Calculated properties

- MgZn2AsClI2 (Pm): HSE (remark: without LO-TO splitting) top zone-centre optical mode 304 cm-1
- Al7P2As3Sb2 (R3m): SevenNet-l3i5 (machine-learned potential) (remark: without LO-TO splitting) top zone-centre optical mode 409 cm-1
- BeZn3SeTe3 (Pmm2): r²SCAN (remark: without LO-TO splitting) top zone-centre optical mode 449 cm-1
- MoIr2Cu (P4/mmm): HSE (remark: without LO-TO splitting) top zone-centre optical mode 241 cm-1
- In2GaAlP4 (Cm): PET-OMAD-S (machine-learned potential) (remark: without LO-TO splitting) top zone-centre optical mode 414 cm-1
- CsRbSc2O4 (P-6m2): MACE-MPA-0 (machine-learned potential) (remark: without LO-TO splitting) top zone-centre optical mode 576 cm-1
- fluorite-type PtSn2: MACE-MPA-0 (machine-learned potential) (remark: without LO-TO splitting) top zone-centre optical mode 124 cm-1
- NbRh (Pm-3m), on the lattice of MnRh: HSE (remark: without LO-TO splitting) top zone-centre optical mode 74 cm-1
- SiGe (Amm2), +4.5% shear strain between [100] and [001]: HSE (remark: without LO-TO splitting) top zone-centre optical mode 494 cm-1 [lab value: Si0.5Ge0.5 (diamond-type random alloy, Fd-3m): highest zone-centre phonon 490 cm⁻¹ (film, 300 K, Raman scattering)]
- Nb2W5 (R-3m), +0.5% biaxial strain in the (0001) plane: HSE (remark: doubtful: differences from other cells or methods may come from unequal k-meshes, smearings or other settings; without LO-TO splitting) top zone-centre optical mode 250 cm-1
- L12 Fe3Ga, +2% biaxial strain in the (001) plane, other dimensions held: HSE03 (remark: without LO-TO splitting) top zone-centre optical mode 273 cm-1
- LaCoZn (P-6m2), on the lattice of LaIrZn: PET-OMat-S (machine-learned potential) (remark: without LO-TO splitting) top zone-centre optical mode 175 cm-1